DFT results

We ran MACE-MPA-0 (machine-learned potential) on the BaRhPt2Ga4(10-10) surface (space group R-3m) (4.9 Å film) and found that its surface energy is 0.91 J/m².

When a neutral Ca vacancy in CaRhGeSi2 (space group I4mm) (25-atom cell) is calculated with rMS-RPBEl, the density of states within about 0.4 eV of the Fermi level is 0.413 states/eV per atom.

When the Hf4CuZn(101) surface (space group P4/mcc) (5.9 Å film) is calculated with HSE06, the work function is 3.73 eV.

When Mg3SSe2 (space group Immm) is calculated with HISS, the calculated smallest direct gap is 3.415 eV.

When Nb3PtS8 (space group P-3m1) is calculated with HSE06+D3(BJ), the calculated band gap is 0.00 eV.

When CsCl-type FeAl is calculated with AM05, the density of states within about 0.4 eV of the Fermi level is 1.181 states/eV per atom, the spin polarisation near the Fermi level is -57.52 % and the largest spin moment on one atom is 0.730 μB. Experiment gives it an ordered moment of 0 μB (for Fe).

We ran r²SCAN on neutral antisite Pd on the Ni sublattice (next to 3 Co and 9 Ni) in Co2PdNi6 (space group C2/m) (36-atom cell, from the pure elements) and found that its formation energy is 0.23 eV.

We ran HSE06 on the K2TlBr3(010) surface (space group Immm) (9.8 Å film) and found that its calculated band gap is 4.66 eV.

When a sheet of TiMo2S3Se3 (space group Cm) (1 layer) is calculated with r2SCAN+D3(BJ) (remark: doubtful), the ionization potential is 6.05 eV.

We ran SCAN+rVV10 on the (110) surface of TaNi2Ga (space group Fm-3m) (10.4 Å film) and found that its work function is 4.64 eV.

When Hf3ZrCo4Zn2 (space group C2) is calculated with r²SCAN, the density of states within about 0.4 eV of the Fermi level is 0.803 states/eV per atom and the energy of mixing from Hf2Co2Zn and Zr2Co2Zn in the Immm structure is 1.303 meV/atom.

When Ni substituting for Si (10-fold site) in RuIr3Si2 (space group Pmc2_1) (25% Ni) is calculated with mBEEF, the density of states within about 0.4 eV of the Fermi level is 0.735 states/eV per atom.